1. CS2 [Cmce], at 3 GPa: r²SCAN+D3(BJ) volume 20.7 Å³/atom
2. Rb5RhTeO2 [P4/mmm]: r2SCAN mean electron effective mass 0.77 m_e
3. D0a Ni3Nb: r²SCAN+rVV10 volume 11.9 Å³/atom; vs experiment: volume 12.32 Å³/atom (diffraction)
4. monoclinic CdZn2Mg2Se4Te [Cm], 20% unlike-species pairs, R3m ordering: r2SCAN energy relative to the Cm order with 47% unlike pairs 4.308 meV/atom
5. La2SnBr2 [R-3m], +2% biaxial strain in the (0001) plane, other dimensions held: r2SCAN theoretical band gap 0.60 eV
6. monoclinic palladium diselenide (PdSe2) [P21/c]: rVV10 volume 22.8 Å³/atom; vs experiment: PdSe2 (Pbca): volume 21.20 Å³/atom (diffraction)
7. BaSn2O3 [C2/c]: MACE-MPA-0 (machine-learned potential) lowest optical phonon at the zone centre (negative if imaginary) 22.67 cm⁻¹
8. cubic InNi2 [Fd-3m]: HSE06 density of states within about 0.2 eV of the Fermi level 0.587 states/eV per atom
9. trigonal Ni2PtCoSi5 [P3m1]: PET-OMat-S (machine-learned potential) elastic constant C44 45.46 GPa, Poisson's ratio (Hill average) 0.405, longitudinal speed of sound in a polycrystal 5.274 km/s, transverse speed of sound in a polycrystal 2.108 km/s, elastic Debye temperature 297.6 K
10. tetragonal Co4LaCaGe4 [P4/mmm]: PBEsol volume 16.1 Å³/atom
11. Ga2Al2AsSb3 [Fmm2], Aem2 order: LDA theoretical band gap 0.31 eV
12. KCdCO3H [P-6m2], on the lattice of KCdCO3F: PBE0 theoretical smallest direct gap 3.797 eV